First-principles data

1. In8P5Sb3 [Pm]: DFT-PBEsol frequency of the lowest Γ-point optical mode (negative values denote imaginary frequencies) 24.03 cm-1
2. rutile RuO2: HISS calculated bandgap 0.00 eV; vs experiment: band gap = 0 eV (a metal, no gap)
3. Sn2GeSi [C2], ε_[100] = +2.4%, uniaxial: DFT-PBEsol volume per atom 27.8 Å^3/atom
4. Zn3CdS2Se2 [Cm]: Stillinger-Weber (force field) volume per atom 22.6 Å^3/atom
5. Hf2NbRh6Zn3 [Immm]: DFT-PBEsol formation energy per atom -0.71 eV atom⁻¹
6. Sc2InGaN4 [C2/m]: HISS volume per atom 11.0 Å^3/atom
7. BaSr3AsBiO [I4mm]: DFT-r2SCAN formation energy per atom -1.79 eV atom⁻¹
8. BiSbOS2 [P4/nmm]: LDA (VWN) calculated bandgap 0.19 eV
9. Hf3S3Se2Te [P3m1]: optPBE-vdW volume per atom 25.6 Å^3/atom
10. TaTiGeSi3 [C2]: PBEsol+DMFT long-time d-shell moment in the paramagnet (maximum over sites) 0.064 μ_B, largest equal-time local magnetic moment of any d shell 1.625 μ_B, QP mass enhancement 1.050
11. zinc-blende BeS [F-43m], -1.5% biaxial strain in the (111) plane: WC volume per atom 13.9 Å^3/atom
12. SnPtS3Te [P3m1]: DFT (LDA) (remark: doubtful: it relaxed to a cell whose proportions differ from the given one's by over 8%) D(E) averaged from about 0.2 eV below to about 0.2 eV above EF 0.199 states/eV per atom